Simulation summary

The (11-20) surface of SnGeSeTe (R3m) (8.3 Å film) was studied in DFT (LDA), where its electron affinity equals 4.2 eV. Ga4InP3As2(11-20) (R3m) (4.0 Å thin film) was studied in DFT-PBEsol, where its electron affinity equals 3.8 eV. Within BLYP, a freestanding sheet of ordered Sn0.25Ge0.75O (remark: doubtful) is found to have an electron affinity of 2.6 eV. Within DFT-PBE, the (100) surface of TiSiO4 (Cmmm) (12.6 Å film) is found to have an electron affinity of 6.2 eV. Within DFT-PBE, AgInTe2(100) (P-421m) (3.7 Å thin film) is found to have an electron affinity of 4.5 eV. ordered InP0.5As0.5(110) (I-42d) (4.3 Å thin film) was studied in optB88-vdW, where its electron affinity equals 3.5 eV. Within DFT-HSE06, the (11-20) surface of Cs2PdC2 (P-3m1) (11.5 Å film) is found to have an electron affinity of 1.1 eV. Within PBE+D3(BJ), a sheet of ZrSnS4 (C2/m) (3 layers) is found to have an electron affinity of 6.3 eV. Within DFT-PBEsol, Ga5InAs6(10-10) (P31m) (12.1 Å thin film) is found to have an electron affinity of 4.0 eV. A freestanding sheet of BiLiBr4 (C2/m) (1 layer thick) was studied in PBEsol+D3(BJ), where its electron affinity equals 4.5 eV. dicesium trisulfide(100) (Cmc21) (7.6 Å thin film) was studied in DFT-PBEsol, where its electron affinity equals 2.6 eV. ordered Sn0.5Si0.5O2(100) (I-4) (8.0 Å thin film) was studied in DFT-PBE, where its electron affinity equals 5.4 eV. A freestanding sheet of orthorhombic germanium(II) selenide (2-layer) was studied in DFT-r2SCAN, where its electron affinity equals 3.5 eV. In the lab, GeSe (Pnma) shows an electron affinity of 4.27 eV (ionisation energy less the band gap). Within HSE06@PBE, orthorhombic zinc germanium dinitride(100) (13.5 Å thin film) is found to have an electron affinity of 4.0 eV. Within BLYP, ordered In0.5Ga0.5As(11-20) (P3m1) (4.1 Å thin film) is found to have an electron affinity of 3.3 eV. Within HSE06@PBE, AlGaO3(0001) (R-3) (13.3 Å thin film) is found to have an electron affinity of 2.4 eV. Within PBE+D3(BJ), ordered Ge0.75Sn0.25(10-10) (P-3m1) (d_slab = 10.8 Å, hydrogen termination) is found to have an electron affinity of 4.1 eV. C3Si(11-20) (R3m) (4.3 Å thin film) was studied in PW91, where its electron affinity equals 4.1 eV. Within optB86b-vdW, a sheet of Sn3S2Se4 (Cm) (1 layer) (remark: doubtful) is found to have an electron affinity of 5.3 eV. A freestanding sheet of lithium tetrachlorogallate (C2/m) (1 layer thick) was studied in PBE+D3(BJ), where its electron affinity equals 4.4 eV. Within DFT-HSE06, HgCdSTe(11-20) (R3m) (8.7 Å thin film) is found to have an electron affinity of 4.2 eV. Within RPBE, CdSb4(001) (P21/c) (18.1 Å thin film) is found to have an electron affinity of 4.4 eV. Within PBE+D3, the (100) surface of GaB2As3 (Imm2) (5.4 Å film) is found to have an electron affinity of 5.3 eV. A sheet of WSSe (P-3m1) (1 layer) was studied in PBE+D3(BJ) (remark: doubtful), where its electron affinity equals 3.2 eV. Within DFT-r2SCAN, CdPbSSe(11-20) (R3m) (8.5 Å thin film) is found to have an electron affinity of 3.5 eV. Within DFT-PBEsol, Si3Ge2Sn(010) (Imm2) (d_slab = 8.1 Å, hydrogen termination) is found to have an electron affinity of 3.6 eV. A thin film exposing the (001) face of titanium(IV) oxide (thickness t ≈ 14 Å) was studied in SCAN, where its electron affinity equals 3.8 eV. The (110) surface plane of magnesium chromate(VI) (I41/amd) (7.0 Å thin film) was studied in DFT-r2SCAN (remark: doubtful), where its electron affinity equals 5.9 eV. wurtzite aluminum monophosphide(10-10) (P63mc) (16.8 Å thin film) was studied in LAK, where its electron affinity equals 3.6 eV. Within PBEsol+D3, zincblende indium monophosphide(110) (12.6 Å thin film) is found to have an electron affinity of 4.1 eV. Experiment gives it an electron affinity of 4.4 eV ((110) face, derived from the photoelectric threshold). The (11-20) surface plane of potassium hexafluorobromate(V) (R-3) (3.8 Å thin film) was studied in HSE06@PBE, where its electron affinity equals 4.2 eV. A neutral S vacancy (next to 1 Hf and 2 Sn) in a sheet of Hf2SnS6 (27-atom cell) was studied in DFT-HSE06 (remark: doubtful), where its electron affinity equals 5.0 eV.